triclinic HgMn$_{2}$Zn$_{2}$STe$_{4}$ in No. 1
functional: SevenNet-0 (machine-learned potential)
volume: 29.6 Å³/atom

triclinic C$_{14}$H$_{12}$O$_{8}$S$_{4}$ in No. 2, ε$_{biax}$ = -2% in the (001) plane
functional: PET-OMat-S+D3(BJ) (machine-learned potential)
volume: 10.9 Å³/atom
experiment: unstrained C14H12O8S4 (P-1): volume = 11.43 Å³/atom (100 K, diffraction)

Hf3Ge2SiN8 in R3m
functional: SevenNet-0 (machine-learned potential)
remark: without LO-TO splitting
top optical phonon: 828 cm-1

cubic MgNbCu$_{2}$ intermetallic in No. 225
functional: PET-OMat-S (machine-learned potential)
shear modulus (Hill average): 48.43 GPa
Young's modulus (Hill average): 128.0 GPa
elastic constant C11: 154.3 GPa
elastic constant C12: 101.9 GPa
elastic constant C44: 72.98 GPa
Poisson's ratio (Hill average): 0.321

hexagonal MnGeN$_{2}$ in No. 194
functional: rMS-RPBEl
net moment: 0.68 μB/atom

orthorhombic In$_{3}$AlP$_{3}$As in No. 25
functional: PET-MAD-S 1.6 (machine-learned potential)
energy of formation: -0.44 eV/atom

orthorhombic AsO in No. 36, pressure: 4.5 GPa
functional: HSE12s
calculated band gap: 0.00 eV

cubic Mg$_{4}$Ir$_{8}$Al$_{3}$Si (magnesium iridium aluminum silicide) in No. 221
functional: SevenNet-l3i5 (machine-learned potential)
bulk modulus: 183 GPa